Calculated properties

compound; symmetry; theory; result; expt.
FrWCl7; P-1; DFT (r2SCAN); calculated minimum vertical gap between the valence and conduction bands 0.29 eV; -
Cu2SiO5; P-1; DFT (r2SCAN); formation energy -1.5 eV atom⁻¹; -
Ti2SiN4; C2/m; DFT (r2SCAN); magnetic moment 0.0 μB/atom; -
dhcp lanthanum; P63/mmc; DFT (r2SCAN); magnetic moment 0.0 μB/atom; -
cupric oxide; Pbam; r²SCAN+U; V/N 10 Å³/atom; CuO (C2/c): volume 9.85 Å³/atom (diffraction)
FeNiCs2O4; P2221; derived from the RPA on the spins' coupling (on r²SCAN+U's orbitals); E_FM − E_AFM for the lowest antiparallel configuration (RPA) 346 meV per magnetic atom; -
CsMgB3F12; R3c; DFT (r2SCAN); V/N 14 Å³/atom; -
BePtSe3; Pnma; r²SCAN+rVV10; V/N 19 Å³/atom; -